First-principles data

BaCaAu2Ag2 [P-3m1]
functional: WC
density of states within about 0.2 eV of the Fermi energy: 0.343 states/eV per atom

FeGe2 [I4/mcm], at 3 GPa
functional: PBEsol+SOC
density of states within about 0.2 eV of the Fermi energy: 0.493 states/eV per atom
max. atomic spin moment ms: 1.238 Bohr magnetons
largest orbital moment magnitude on any atom: 0.021 Bohr magnetons
experiment: FeGe2 (tetragonal Al2Cu type, I4/mcm) at ambient pressure: ordered moment = 1.2 μB (for Fe)

Hf₃GeC [Cmcm]
functional: r2SCAN meta-GGA
density of states within about 0.2 eV of the Fermi energy: 0.450 states/eV per atom

La2BCl [R-3m]
functional: r2SCAN meta-GGA
density of states within about 0.2 eV of the Fermi energy: 0.851 states/eV per atom
Fermi velocity averaged over the Fermi surface: 1.586 10⁵ m/s

Heusler MnFe₂Si, uniaxial strain ∥ [001]: -1.5%
functional: HSE06 hybrid DFT
density of states within about 0.2 eV of the Fermi energy: 0.390 states/eV per atom
spin polarisation near the Fermi level: -40.58 %
max. atomic spin moment ms: 3.984 Bohr magnetons

TaW2Nb [Pm]
functional: r2SCAN meta-GGA
density of states within about 0.2 eV of the Fermi energy: 0.729 states/eV per atom
Fermi velocity averaged over the Fermi surface: 5.693 10⁵ m/s
ħω_p (directional average): 7.459 eV
direction-averaged resistivity scaling figure of merit (ρ0λ): 6.793 10⁻¹⁶ Ω m²

Mo₄Si₂CN [P3̄m1]
functional: r2SCAN-L
density of states within about 0.2 eV of the Fermi energy: 0.822 states/eV per atom

Ta6Cd3Ag [Amm2]
functional: HSE06 hybrid DFT
density of states within about 0.2 eV of the Fermi energy: 0.372 states/eV per atom

ordered Sn₀.₅Ge₂.₅C [Cmm2]
functional: rVV10
density of states within about 0.2 eV of the Fermi energy: 0.225 states/eV per atom

PtAu5 [Cmmm], -2.4% biaxial strain in the (100) plane
functional: AM05
density of states within about 0.2 eV of the Fermi energy: 0.291 states/eV per atom

Ti₄C₃ [Cmmm]
functional: DFT (PBEsol)
density of states within about 0.2 eV of the Fermi energy: 0.427 states/eV per atom

Y₂ZrN₃ [I4/mmm]
functional: HISS
density of states within about 0.2 eV of the Fermi energy: 0.156 states/eV per atom

Nb₄W [I4/m]
functional: LDA+SOC
density of states within about 0.2 eV of the Fermi energy: 1.120 states/eV per atom

AgTlSe₂ [R3̄m], under biaxial strain of +2.4% in the (112̄0) plane, other dimensions fixed
functional: r2SCAN meta-GGA
density of states within about 0.2 eV of the Fermi energy: 0.638 states/eV per atom
Fermi velocity averaged over the Fermi surface: 4.508 10⁵ m/s
strain energy: 10.71 meV atom⁻¹
half-trace of the in-plane stress tensor (compression negative): 2.727 GPa

InAs [P4/nmm]
functional: DFT-LDA
remark: doubtful
density of states within about 0.2 eV of the Fermi energy: 0.253 states/eV per atom

Zr₃Mo [P4/nmm]
functional: HSE12+SOC
remark: doubtful
density of states within about 0.2 eV of the Fermi energy: 0.982 states/eV per atom

Zr₄TiGa [P4/mmm]
functional: HSE06 hybrid DFT
density of states within about 0.2 eV of the Fermi energy: 0.836 states/eV per atom

HfNbRuCu [Pmmm]
functional: r2SCAN meta-GGA
density of states within about 0.2 eV of the Fermi energy: 0.547 states/eV per atom
Fermi velocity averaged over the Fermi surface: 4.769 10⁵ m/s
ħω_p (directional average): 4.848 eV
direction-averaged resistivity scaling figure of merit (ρ0λ): 11.46 10⁻¹⁶ Ω m²

NiAu4Ag [P4/mmm], +1.5% shear strain between [100] and [001]
functional: DFT-LDA
density of states within about 0.2 eV of the Fermi energy: 0.418 states/eV per atom
strain energy: 0.871 meV atom⁻¹
σ_shear: 1.189 GPa

HfV3C2N2 [P3m1]
functional: DFT-LDA
density of states within about 0.2 eV of the Fermi energy: 0.721 states/eV per atom

ordered Zr₀.₅Ti₀.₅VN₂ [Pmmm]
functional: MVS
density of states within about 0.2 eV of the Fermi energy: 0.620 states/eV per atom

RuPt [P4/mmm], in the CoPt lattice
functional: mBEEF
density of states within about 0.2 eV of the Fermi energy: 1.115 states/eV per atom
Fermi velocity averaged over the Fermi surface: 5.855 10⁵ m/s

Zr₄PdZn [P4/mmm]
functional: optB88-vdW
density of states within about 0.2 eV of the Fermi energy: 0.697 states/eV per atom

CaMgSi [P4/nmm]
functional: AM05
density of states within about 0.2 eV of the Fermi energy: 0.121 states/eV per atom